Crystal, Space group, System, Theory, IP [eV], experiment
ordered Ca0.5Sr0.5O2, "I422, No. 97", "(1 0 0)-oriented surface, 7.3 Å film", PBEsol, 3.66, -
antimony selenide (Sb2Se3), "Pnma, No. 62", "sheet, 3 layers", r2SCAN+rVV10, 5.16, "Sb2Se3 (orthorhombic, Pbnm setting, Pnma): ionisation energy 5.13 eV ((100) face, XPS valence band edge and secondary electron cut-off)"